DFT results

W (tungsten)
functional: WC
density of states within about 0.2 eV of the Fermi level: 0.467 states/eV per atom
mean Fermi velocity: 8.270 10⁵ m/s

AlGaP2 (space group P-4m2), neutral Ga vacancy (site 2 of 2), 24-atom cell
functional: DFT (PBE)
remark: doubtful: the moment doesn't fit the electron count, so bands are partly filled on this k-mesh
net spin moment of the cell: 0.815 μB
largest spin moment on one atom: 0.092 μB

Sc2InN3(10-10) (space group P-3m1), 5.6 Å film
functional: DFT (PBE)
surface energy: 2.52 J/m²

AsPS3 (space group P21/c)
functional: PBE+D3(BJ)
mean spacing of the layers: 4.699 Å

HfMoAs4 (space group Cm), Sb dopant on an As site (Sb_{As}) (next to 3 As, 2 Hf and 3 Mo), 1 in 24
functional: MACE-MPA-0 (machine-learned potential)
substitution energy: 0.51 eV

Ga3AlP2As2 (space group P3m1), neutral Ga vacancy (V_{Ga}) (site 3 of 3), 32-atom cell, from the pure elements
functional: DFT (PBE)
remark: doubtful: it includes the strain energy of another functional's geometry
formation energy: 3.42 eV

C15 TaCo2 (space group Fd-3m), Fe substituting for Co, 1 in 16
functional: DFT (PBE)
density of states within about 0.4 eV of the Fermi level: 1.405 states/eV per atom
spin polarisation near the Fermi level: -14.58 %
largest spin moment on one atom: 1.717 μB

GeSi4 (space group Cm), Bi dopant on a Ge site (Bi_{Ge}) (site 2 of 2), 1 in 6
functional: optB88-vdW
remark: doubtful: it includes the strain energy of another functional's geometry
substitution energy: 1.66 eV

SnO2 (stannic oxide) (space group Cmmm), Ga dopant on a Sn site (Ga_{Sn}) (site 2 of 2), under -2.4% of biaxial strain in the (110) plane, 1 in 8
functional: DFT (PBE)
substitution energy: 1.32 eV

IrCo2Ni(110) (space group Pmmm), 6.3 Å film
functional: r2SCAN meta-GGA
remark: not the ground state; doubtful: it includes the strain energy of another functional's geometry
surface energy: 2.07 J/m²

ScGaMgO4 (space group R3m), (11-20) surface, 8.3 Å film
functional: revTPSS
ionization energy: 5.75 eV

NiZnGaBi (space group P3m1)
functional: DFT-LDA
lattice constant a: 4.058 Å
lattice constant c: 4.955 Å
density: 9.464 g/cm³
mean distance to the nearest neighbour: 2.434 Å
shortest distance between two atoms: 2.315 Å

Zn5S3Se2 (space group R3m)
functional: PET-MAD-S 1.6 (machine-learned potential)
volume: 20.8 Å³ per atom

SrGaAl2Si(11-20) (space group P-3m1), 4.2 Å film
functional: DFT (PBE)
mean distance to the nearest neighbour: 2.663 Å
distance between the film's outermost nuclei: 2.440 Å
shortest distance between two atoms: 2.458 Å

Na2ClBr (space group R-3m), neutral Na on the Br site (Na_{Br}), 28-atom cell, from the pure elements
functional: DFT-LDA
formation energy: 5.28 eV

Ga4PSb3 (space group Amm2)
functional: vdW-DF-cx
formation energy: -0.14 eV per atom

W2GeSi3(010) (space group Amm2), 9.1 Å film
functional: DFT (PBEsol)
calculated band gap: 0.00 eV

Sr4MgZnN4(100) (space group Cmmm), 8.1 Å film
functional: PET-MAD-S 1.6+D3(BJ) (machine-learned potential)
surface energy: 0.68 J/m²

InSe, sheet
functional: r2SCAN meta-GGA
ionization energy: 5.70 eV

BaAlSi (space group P-6m2)
functional: optB88-vdW
density of states within about 0.4 eV of the Fermi level: 0.521 states/eV per atom

inverse Heusler Mn2CoAl (space group F-43m), (110) surface, 8.0 Å film
functional: PBE+D2
remark: doubtful
largest spin moment on one atom: 2.893 μB

Mg2SnSiN4 (space group C2), Ga dopant on a Si site (Ga_{Si}), 1 in 4
functional: DFT (PBEsol)
substitution energy: 4.02 eV

CoCuGa3 (space group P3m1), (11-20) surface, 6.2 Å film
functional: DFT (PBEsol)
remark: doubtful: it includes the strain energy of another functional's geometry
surface energy: 1.37 J/m²

HfTiSi2, (100) film, about 7 Å thick (on the ordered crystal's own axes), with Ta for the outermost Ti
functional: HSE06 hybrid DFT
remark: doubtful: this k-mesh is coarse for a metal
work function: 3.83 eV

CrSi (space group P63/mmc), (11-20) surface, 6.2 Å film
functional: DFT (PBE)
remark: doubtful
density of states within about 0.2 eV of the Fermi level: 0.910 states/eV per atom

ZrTi2N3 (space group I4/mmm), neutral N vacancy (V_{N}) (next to 2 Ti and 4 Zr), 30-atom cell, from the pure elements
functional: r2SCAN meta-GGA
formation energy: 3.32 eV

tetragonal magnesium fluoride, neutral F vacancy (V_{F}), 24-atom cell, Mg-rich
functional: PBE+D3
remark: doubtful: it includes the strain energy of another functional's geometry
formation energy: 1.55 eV

hcp palladium (space group P6_3/mmc)
functional: DFT (PBE)
volume: 15.4 Å³ per atom
experiment: Pd (Fm-3m): volume 14.71 Å³/atom (diffraction)

TiVSi4 (space group Amm2)
functional: PET-OMat-S (machine-learned potential)
volume: 13.7 Å³ per atom

BiAsSeTe2 (space group R3m), sheet, 1 layer
functional: r2SCAN+D4
remark: doubtful
ionization energy: 5.34 eV

Pb2Si3C5 (space group C2), (100) surface, 15.0 Å film
functional: r2SCAN+rVV10
electron affinity: 3.12 eV

SrCo2As2(101) (space group I4/mmm), 11.3 Å film
functional: CHGNet 0.3.0 (machine-learned potential)
surface energy: 0.70 J/m²